Ni2In-type Mn<sub>2</sub>Sn by DFT-LDA => magnetic moment 1.77 μB per atom; vs experiment: saturation moment per atom = 0.9 μB
cubic RbOs<sub>2</sub>O<sub>6</sub> in Fd-3m, (001) plane strained biaxially by -2.25% by MACE-MPA-0 (machine-learned potential) => energy relative to the unstrained cell 8.888 meV/atom, mean in-plane stress, positive in tension -4.324 GPa
cubic Ta<sub>3</sub>Al in Pm-3n by EAM (force field) => volume 18.7 Å³ per atom
trigonal La<sub>5</sub>YO<sub>9</sub> in P3m1 by r2SCAN meta-GGA (remark: doubtful) => hole mass (harmonic mean over directions) 4.617 m_e
rhombohedral CdSnSeTe in R3m by DFT (PBE) => mean Fermi velocity 4.545 10⁵ m/s
Ga6SbBi5 in Cm, -1.5% uniaxial strain along [010] by DFT (PBEsol) => volume 30.9 Å³ per atom
LaAgW2O8 in C2/m by DFT (PBEsol) => volume 13.6 Å³ per atom
monoclinic SnGe<sub>2</sub>SiO<sub>8</sub> in P2/m, (001) plane strained biaxially by +1% by DFT (PBEsol) => energy relative to the unstrained cell 1.938 meV/atom, mean in-plane stress, positive in tension 3.464 GPa
tetragonal TaSiAs in P4/nmm, (001) plane strained biaxially by +0.5% by DFT (PBE) => density of states within about 0.2 eV of the Fermi level 0.261 states/eV per atom
TiSiC2 in P3m1 by HSEsol => theoretical smallest direct gap 1.805 eV
hexagonal ReSTe in P-6m2 by MACE-MPA-0 (machine-learned potential) (remark: doubtful: it includes the strain energy of another functional's geometry) => formation energy -0.01 eV per atom
hexagonal Ti<sub>6</sub>AlSiC<sub>4</sub> in P-6m2, under an applied pressure of 2 GPa by DFT (PBE) => lattice constant a 3.066 Å, lattice constant c 18.10 Å, density 4.398 g/cm³, mean distance to the nearest neighbour 2.214 Å, shortest distance from Ti to its first shell of neighbours 2.072 Å, longest distance from Ti to its first shell of neighbours 2.195 Å; vs experiment: Ti3Si0.5Al0.5C2 (alloy, P63/mmc) at ambient pressure: density = 4.35 g/cm³ (polycrystal, 298 K)
trigonal TlGaPAs in P3m1, +2% [0001] uniaxial strain by MACE-MPA-0 (machine-learned potential) => volume 25.9 Å³ per atom
monoclinic NbMoPt<sub>2</sub> in Pm, (001) plane strained biaxially by -1% by MACE-MPA-0 (machine-learned potential) => volume 15.8 Å³ per atom
monoclinic FeCoPtNi in Pm, -1.5% [100] uniaxial strain by EAM (force field) => volume 11.8 Å³ per atom
tetragonal Ti<sub>3</sub>NbN<sub>4</sub> in I4/mmm, under biaxial strain of +1% in the (110) plane, other dimensions fixed by DFT (PBEsol) => density of states within about 0.2 eV of the Fermi level 0.452 states/eV per atom
orthorhombic TiPdSi<sub>2</sub> in Pmc2<sub>1</sub>, (001) plane strained biaxially by +3% by DFT (PBEsol) => lattice constant a 3.843 Å, lattice constant b 4.900 Å, lattice constant c 6.270 Å, density 5.919 g/cm³, mean distance to the nearest neighbour 2.488 Å, shortest distance from Si to its first shell of neighbours 2.479 Å
monoclinic InAlSb<sub>2</sub> in Cm by DFT (PBE) => density of states within about 0.2 eV of the Fermi level 0.433 states/eV per atom
Rb2KFe2F7 in I4/mmm by PBE+U => lattice constant a 4.276 Å, lattice constant c 21.91 Å
MgZn4S5 in R3m, +3% biaxial strain in the (0001) plane, other dimensions held by DFT (PBE) => static dielectric constant 9.9
monoclinic Pt<sub>4</sub>GeSi<sub>3</sub> in P2<sub>1</sub> by r2SCAN meta-GGA => formation energy -0.63 eV per atom
Sc3YIn2Ga3N9 in P31m, -3% uniaxial strain along [1-100] by DFT (PBEsol) (remark: doubtful) => hole mass (harmonic mean over directions) 0.636 m_e
gallium nitride (GaN), +1% [1-100] uniaxial strain by DFT (PBEsol) => volume 11.4 Å³ per atom; vs experiment: unstrained GaN (P63mc): volume = 11.52 Å³/atom (diffraction)
rhombohedral CuAg<sub>3</sub>O<sub>2</sub> in R-3m by DFT (PBEsol) => volume 16.1 Å³ per atom